DFT results

ε-TaN (space group No. 189)
functional: optB88-vdW//rev-vdW-DF2
remark: not checked against measurements
formation energy: -1.33 eV per atom
expt.: TaN (hexagonal): formation enthalpy = -251 kJ/mol (298 K)

tungsten boride WB4 (space group No. 194)
functional: r²SCAN+rVV10//rev-vdW-DF2
remark: not checked against measurements
formation energy: -0.25 eV per atom

MoAl5 intermetallic (space group No. 182)
functional: rev-vdW-DF2
formation energy: -0.23 eV per atom

molybdenum phosphide MoP2 (space group No. 36)
functional: RPBE//rev-vdW-DF2
remark: not checked against measurements
formation energy (from solid Mo and black phosphorus): -0.52 eV per atom

hP12-WB2 (space group P63/mmc)
functional: RPBE//rev-vdW-DF2
remark: not checked against measurements
formation energy: -0.33 eV per atom

Ti3SiC2 (space group No. 194)
functional: PBEsol on r²SCAN geometries
formation energy (against diamond): -0.93 eV per atom

ruthenium oxide RuO2 (space group No. 136)
functional: r²SCAN+rVV10//rev-vdW-DF2
remark: not checked against measurements; open d shells are described poorly without a U
formation energy: -1.24 eV per atom
expt.: formation enthalpy = -1.05 eV/atom (298 K)

monoclinic Nb12O29
functional: rev-vdW-DF2
remark: not checked against measurements; has imaginary modes; open d shells are described poorly without a U
formation energy: -2.78 eV per atom

palladosilicide (Pd2Si)
functional: r²SCAN+rVV10//rev-vdW-DF2
remark: counts from a falsely ferromagnetic state of an element
formation energy: -0.69 eV per atom
expt.: formation enthalpy = -240.2 kJ/mol, or -0.8297 eV/atom

niobium nitride Nb4N3 (space group No. 139)
functional: RPBE on r²SCAN geometries
formation energy: -0.84 eV per atom

rhodium phosphide Rh3P2 (space group No. 115)
functional: rev-vdW-DF2
remark: not checked against measurements; has imaginary modes
formation energy (from solid Rh and black phosphorus): -0.66 eV per atom

hafnium bromide HfBr4 (space group No. 15)
functional: optB88-vdW//rev-vdW-DF2
remark: not checked against measurements; has imaginary modes
formation energy (from solid Hf and Br₂ gas): -1.73 eV per atom

rutile-type RhO2
functional: rev-vdW-DF2
remark: not checked against measurements; open d shells are described poorly without a U
formation energy: -0.94 eV per atom
expt.: formation enthalpy = -245 kJ/mol (extrapolated from measurements at 850 to 1,050 K, at 298 K, from a solid-state electrochemical cell's emf)

PdAl2 (space group Fm-3m)
functional: rev-vdW-DF2
remark: counts from a falsely ferromagnetic state of an element
formation energy: -0.63 eV per atom

titanium chloride Ti7Cl16 (space group No. 58)
functional: optB88-vdW//rev-vdW-DF2
remark: not checked against measurements; open d shells are described poorly without a U
formation energy: -1.82 eV per atom

high-temperature V3O5
functional: RPBE//rev-vdW-DF2
remark: not checked against measurements; open d shells are described poorly without a U
formation energy: -2.15 eV per atom
expt.: V3O5 (P2/c): formation enthalpy = -1933 kJ/mol (298 K)

RuAl6 (space group Cmcm)
functional: rev-vdW-DF2
remark: has imaginary modes
formation energy: -0.32 eV per atom

trigonal V6C5
functional: r²SCAN+rVV10//rev-vdW-DF2
remark: not checked against measurements
formation energy: -0.68 eV per atom

Ta2O5 (space group C2/m)
functional: optB88-vdW//rev-vdW-DF2
remark: not checked against measurements; has imaginary modes
formation energy: -3.07 eV per atom
expt.: Ta2O5 (phase not stated): formation enthalpy = -486 kcal/mol (298 K)

B2 IrAl (space group Pm-3m)
functional: rev-vdW-DF2
formation energy: -0.93 eV per atom
expt.: formation enthalpy = -185.5 kJ/mol (powder, direct synthesis calorimetry)

niobium boride Nb3B4 (space group No. 71)
functional: optB88-vdW//rev-vdW-DF2
remark: not checked against measurements
formation energy: -0.74 eV per atom

tungsten oxide W17O47 (space group No. 10)
functional: rev-vdW-DF2
remark: not checked against measurements; open d shells are described poorly without a U
formation energy: -2.27 eV per atom

Ni2B (space group I4/mcm)
functional: optB88-vdW//rev-vdW-DF2
remark: not checked against measurements
formation energy: -0.24 eV per atom
expt.: formation enthalpy = -63.8 kJ/mol (tetragonal, 298 K)

tetragonal Pt3Al (space group No. 127)
functional: rev-vdW-DF2
formation energy: -0.70 eV per atom
expt.: formation enthalpy = -280 kJ/mol (quoted from the de Boer 1988 and Pretorius 1991 compilations)